First-principles data

At the r2SCAN level, orthorhombic LaInO3 shows a calculated smallest direct gap of 3.280 eV.

At the LDA level, Au4InBi (R3) (+3% uniaxial deformation along [0001], cell otherwise fixed) shows a lowest optical phonon at the zone centre (negative if imaginary) of -27.14 cm⁻¹.

At the GFN1-xTB (tight binding) level, SnSi3C2Ge2 (Cmm2) (at 5 GPa) shows a density of states within about 0.2 eV of the Fermi level of 0.249 states/eV per atom.

According to LDA, ordered Ge0.5Si0.5N (R3m) has a volume of 12.9 Å³/atom.

At the GFN1-xTB (tight binding) level, GaP (P6_3/mmc) (remark: doubtful: it relaxed to a cell whose proportions differ from the given one's by over 8%) shows a lowest optical phonon at the zone centre (negative if imaginary) of -92.17 cm⁻¹.

At the MACE-MPA-0 (machine-learned potential) level, InAuAl2P4 (Pmm2) (uniaxial strain ∥ [010]: -0.8%) shows a volume of 22.1 Å³/atom.

According to r2SCAN+rVV10, 1T-TaS2 (remark: doubtful: it includes the strain energy of another functional's geometry) has an energy relative to the trigonal prismatic (2H) structure of 17.88 meV/atom.

According to HSE03, PbZrO3 (Pm-3m) (lattice parameters set to PbTiO3 values) has a calculated band gap of 3.24 eV.

According to MACE-MPA-0 (machine-learned potential), TiTa5Ru6 (P2/m) has a shear modulus (Hill average) of 92.03 GPa, a Young's modulus (Hill average) of 245.0 GPa, a Poisson's ratio (Hill average) of 0.331, a longitudinal speed of sound in a polycrystal of 5.169 km/s, a transverse speed of sound in a polycrystal of 2.597 km/s and an elastic Debye temperature of 345.5 K.

According to PBEsol, HfNb4C5 (R-3m) has a formation energy of -0.72 eV/atom.

According to PBEsol, a sheet of MnPS3 (remark: not the ground state) has a largest spin moment on one atom of 3.905 μB.

According to PBEsol, KCNTe (Pbcm) has a calculated smallest direct gap of 2.700 eV.

At the GFN1-xTB (tight binding) level, a two-dimensional (2D) nanosheet of ordered WS0.5Se1.5 shows a mean in-plane Young's modulus of the sheet of 108.6 N/m.

At the PBEsol level, H2CdGeO4 (Pm) shows a lattice constant a of 4.575 Å, a lattice constant b of 3.040 Å, a lattice constant c of 5.140 Å, a density of 5.837 g/cm³, a mean distance to the nearest neighbour of 1.400 Å and a β of the conventional cell of 92.51 °.

According to optB88-vdW, ordered Zr0.5Ti0.5N (P4/mmm) has a volume of 11.1 Å³/atom.

According to PET-OMAD-S (machine-learned potential), GaAl2PAs2 (I-4m2) has a shear modulus (Hill average) of 38.19 GPa, a Young's modulus (Hill average) of 97.17 GPa, an elastic constant C11 of 131.1 GPa, an elastic constant C12 of 29.21 GPa, an elastic constant C13 of 53.88 GPa and an elastic constant C33 of 103.6 GPa.

At the SevenNet-l3i5 (machine-learned potential) level, TaNbVN3 (P3m1) (under an applied pressure of 2 GPa) shows a volume of 10.0 Å³/atom.

At the PBEsol level, VSiO4 (I4_1md) (remark: without LO-TO splitting) shows a highest zone-center phonon frequency of 854 cm-1.

Experimentally, GaP0.5As0.5 (alloy, F-43m) has a band gap of 2.0 eV (300 K). According to WC, ordered GaP0.5As0.5 (F-43m) has a calculated band gap of 0.99 eV.

According to HSE06, ordered Sc0.5Al0.5N (C2/m) (uniaxial strain ∥ [001]: -1%) has a calculated smallest direct gap of 2.834 eV.

At the MACE-MPA-0 (machine-learned potential) level, Mg2Hg2S3Se (R3m) shows a volume of 26.1 Å³/atom.

Experiment gives AlFe3 (Fm-3m) a saturation moment per atom of 1.3 μB. According to r2SCAN, L12 AlFe3 has a net magnetic moment of 1.80 μB/atom.

According to r2SCAN, Pb2InTaO6 (I4/m) has a density of 9.767 g/cm³, a mean distance to the nearest neighbour of 2.136 Å, a lattice constant a of 5.747 Å, a lattice constant c of 8.301 Å and a mean distance from the Pb site to its 8 nearest neighbours of 2.752 Å.

According to PBE, YPb3 (Pm-3m) has a density of states within about 0.2 eV of the Fermi level of 0.589 states/eV per atom.